DFT-PBEsol gives tetragonal Ba$_{2}$CaWS$_{6}$ (I4/m) a lattice constant a of 6.888 Å, a lattice constant c of 10.26 Å, a density of 4.716 g/cm³, a mean distance to the nearest neighbour of 2.555 Å, a shortest distance from Ba to its first shell of neighbours of 3.146 Å and a longest distance from Ba to its first shell of neighbours of 3.448 Å.
DFT-PBE gives hexagonal Fe$_{2}$Cu$_{2}$InAl (P-6m2) (at 10 GPa) a lattice constant a of 4.189 Å, a lattice constant c of 5.147 Å, a density of 8.081 g/cm³, a mean distance to the nearest neighbour of 2.405 Å, a shortest distance from In to its first shell of neighbours of 2.418 Å and a longest distance from In to its first shell of neighbours of 2.786 Å.
DFT-PBE gives NbRuO4 (P21/c) (at 4 GPa) a lattice constant a of 4.963 Å, a lattice constant b of 4.956 Å, a lattice constant c of 4.979 Å, a density of 6.996 g/cm³, a mean distance to the nearest neighbour of 2.025 Å and a mean distance from the Ru site to its 6 nearest neighbours of 2.032 Å.
DFT-PBEsol predicts that monoclinic ordered AlAs$_{0.75}$Sb$_{0.25}$ (Cm) (+1.5% biaxial strain in the (010) plane) has a lattice constant a of 13.81 Å, a lattice constant b of 4.067 Å, a lattice constant c of 7.214 Å, a density of 3.784 g/cm³, a mean distance to the nearest neighbour of 2.501 Å and a shortest distance from As to its first shell of neighbours of 2.466 Å.
PBE+D3(BJ) gives monoclinic ordered WSe$_{1.5}$S$_{0.5}$ (Cm) (+3% biaxial strain in the (100) plane) a lattice constant a of 12.57 Å, a lattice constant b of 3.350 Å, a lattice constant c of 5.799 Å, a density of 8.756 g/cm³, a mean distance to the nearest neighbour of 2.489 Å and a shortest distance from Se to its first shell of neighbours of 2.549 Å.
DFT-PBEsol predicts that tetragonal SrPbTi$_{2}$O$_{6}$ (I-42m) has a lattice constant a of 5.518 Å, a lattice constant c of 7.840 Å, a density of 6.770 g/cm³, a mean distance to the nearest neighbour of 2.097 Å, a shortest distance from Sr to its first shell of neighbours of 2.651 Å and a longest distance from Sr to its first shell of neighbours of 2.884 Å.
DFT (LDA) predicts that monoclinic SnSi$_{2}$O$_{6}$ (C2) has a lattice constant a of 9.036 Å, a lattice constant b of 4.769 Å, a lattice constant c of 5.611 Å, a density of 3.721 g/cm³, a mean distance to the nearest neighbour of 1.654 Å and a β of the conventional cell of 90.63 °.
As measured, InBr (Cmcm) has a = 4.46, b = 12.39, c = 4.73 Å (diffraction, on the paper's own axes). As measured, unstrained InBr (orthorhombic, Cmcm) has a density of 4.96 g/cm³ (298 K). rev-vdW-DF2 gives orthorhombic InBr (Cmcm) (-1% uniaxial strain along [100]) a lattice constant a of 4.464 Å, a lattice constant b of 12.35 Å, a lattice constant c of 4.659 Å, a density of 5.035 g/cm³, a mean distance to the nearest neighbour of 3.037 Å and a shortest distance from In to its first shell of neighbours of 3.037 Å.
DFT-PBEsol gives MgZr2N3Cl (P4/mmm) a lattice constant a of 3.165 Å, a lattice constant c of 9.459 Å, a density of 4.982 g/cm³ and a mean distance to the nearest neighbour of 2.213 Å.
Measurements on SiC (R3m) find a = 3.08, c = 68 Å (27R). Measurements on SiC (alpha, wurtzite, P63mc) find a density of 3.21 g/cm³ (300 K). DFT (LDA) predicts that 24R-SiC (R3m) has a lattice constant a of 3.059 Å, a lattice constant c of 60.01 Å, a density of 3.286 g/cm³, a mean distance to the nearest neighbour of 1.873 Å and a shortest distance from Si to another atom of 1.872 Å.
DFT-PBE gives tetragonal AgCuIn$_{2}$Se$_{2}$S$_{2}$ (P-4) a lattice constant a of 5.862 Å, a lattice constant c of 11.74 Å, a density of 5.131 g/cm³, a mean distance to the nearest neighbour of 2.458 Å, a shortest distance from Se to its first shell of neighbours of 2.478 Å and a longest distance from Se to its first shell of neighbours of 2.644 Å.
DFT-PBE predicts that monoclinic Cs$_{2}$Ni$_{2}$Cl$_{3}$I$_{3}$ (Cm) (spins ferromagnetic) has a lattice constant a of 13.66 Å, a lattice constant b of 8.023 Å, a lattice constant c of 6.412 Å, a density of 4.126 g/cm³, a mean distance to the nearest neighbour of 2.775 Å and a β of the conventional cell of 94.57 °.
DFT-PBE gives orthorhombic ordered Sn$_{0.25}$Ge$_{0.75}$Se (Cmmm) a lattice constant a of 8.168 Å, a lattice constant b of 11.53 Å, a lattice constant c of 4.072 Å, a density of 5.650 g/cm³ and a mean distance to the nearest neighbour of 2.849 Å.
DFT-PBEsol gives rhombohedral AgBiPI (R3m) a lattice constant a of 4.073 Å, a lattice constant c of 21.48 Å, a density of 7.665 g/cm³ and a mean distance to the nearest neighbour of 2.796 Å.
rev-vdW-DF2 gives PbSnCO (P3m1) a lattice constant a of 3.665 Å, a lattice constant c of 6.608 Å, a density of 7.647 g/cm³ and a mean distance to the nearest neighbour of 2.221 Å.
DFT-PBE predicts that orthorhombic Co$_{8}$GeP$_{5}$ (Cmcm) has a lattice constant a of 3.202 Å, a lattice constant b of 12.43 Å and a lattice constant c of 16.15 Å.
DFT-PBE predicts that Hf3Zr3N4 (C2/m) has a lattice constant a of 15.77 Å, a lattice constant b of 3.247 Å, a lattice constant c of 5.621 Å, a density of 10.06 g/cm³, a mean distance to the nearest neighbour of 2.282 Å and a β of the conventional cell of 96.90 °.
DFT-PBEsol predicts that trigonal InGaPAs (P3m1) has a lattice constant a of 4.056 Å, a lattice constant c of 6.743 Å, a density of 5.020 g/cm³, a mean distance to the nearest neighbour of 2.472 Å, a shortest distance from As to its first shell of neighbours of 2.450 Å and a longest distance from As to its first shell of neighbours of 2.563 Å.
DFT-PBE gives orthorhombic LiNbSO (Pmm2) a lattice constant a of 3.214 Å, a lattice constant b of 3.716 Å, a lattice constant c of 5.152 Å, a density of 3.992 g/cm³, a mean distance to the nearest neighbour of 2.080 Å and a shortest distance from S to its first shell of neighbours of 2.392 Å.
PBE+U gives monoclinic V$_{3}$CrO$_{6}$ (C2) a lattice constant a of 9.824 Å, a lattice constant b of 5.117 Å, a lattice constant c of 8.851 Å and a β of the conventional cell of 107.4 °.
DFT-PBE predicts that tetragonal Si$_{2}$Bi$_{2}$O (I4/mmm) (at 1 GPa) has a lattice constant a of 5.327 Å, a lattice constant c of 10.54 Å, a density of 5.440 g/cm³, a mean distance to the nearest neighbour of 2.122 Å, a shortest distance from O to its first shell of neighbours of 1.642 Å and a longest distance from O to its first shell of neighbours of 1.642 Å.
PBE+U gives triclinic Ba$_{3}$V$_{2}$MoO$_{9}$ (P1) a lattice constant a of 5.790 Å, a lattice constant b of 5.799 Å and a lattice constant c of 14.24 Å.
DFT-r2SCAN predicts that VHfZrNbO8 (I-4) (at 1.5 GPa) has a lattice constant a of 4.988 Å, a lattice constant c of 10.33 Å, a density of 6.997 g/cm³, a mean distance to the nearest neighbour of 1.951 Å, a shortest distance from O to its first shell of neighbours of 1.889 Å and a longest distance from O to its first shell of neighbours of 2.267 Å.
DFT-PBEsol predicts that WSiC2 (P63mc) has a lattice constant a of 3.083 Å, a lattice constant c of 11.22 Å, a density of 8.483 g/cm³, a mean distance to the nearest neighbour of 1.931 Å, a shortest distance from Si to its first shell of neighbours of 1.870 Å and a longest distance from Si to its first shell of neighbours of 1.949 Å.